Computed values

When SiC: 4H-SiC with 1 N and 1 H added, structure fb60a1 is calculated with DFT-r2SCAN, the energy from the start is -1.11 eV.
When ordered Rb0.5Na0.5AlSi (space group P4/nmm) is calculated with DFT-r2SCAN, the volume is 24.0 Å³ per atom.
When 3R-MoSe2 is calculated with optB86b-vdW, the barrier to sliding is 1.84 meV/Å² and the barrier to sliding, at the harder gap if there are two is 1.84 meV/Å².
We ran r2SCAN+rVV10 on Ca3Bi2Cl12 (space group P312) and found that its density is 3.30 g/cm³, its energy above competing phases is 32 meV/atom and its cohesive energy is 3.65 eV/atom.
When Ir2BeB2 (space group I4/mmm) is calculated with DFT-PBE, the net magnetic moment is 0.00 μB per atom.
We ran HSE (25% exact exchange in Si, 33% in Ge) on boron-doped silicon with a dopant concentration of 10^20.4 cm⁻³, grown at 1200 °C under a hydrogen partial pressure of 10^−4 bar and subsequently annealed at 600 °C and found that its acceptor level is 0.0283 eV.
When LiRhO2 (space group Fd-3m) is calculated with DFT-r2SCAN, the density is 6.18 g/cm³, the energy above competing phases is 8 meV/atom and the cohesive energy is 4.59 eV/atom.
When CsPdSi(001) surface (space group P4/nmm) is calculated with r2SCAN+rVV10, the surface energy is 0.11 J/m².
We ran DFT-HSE06 on Th2O2NF (space group R3m) and found that its net magnetic moment is 0.00 μB per atom.
As measured, CeRhSb (Pnma) has a volume of 22.42 Å³/atom (293 K, diffraction). We ran r2SCAN+rVV10 on CeRhSb (space group P63/mmc) and found that its volume is 23.0 Å³ per atom.
When CsLiWO4 (space group C2221) is calculated with DFT-r2SCAN, the formation energy is -2.42 eV per atom.
We ran DFT-r2SCAN on K2Na3La3O7 (space group R3m) and found that its volume is 17.2 Å³ per atom.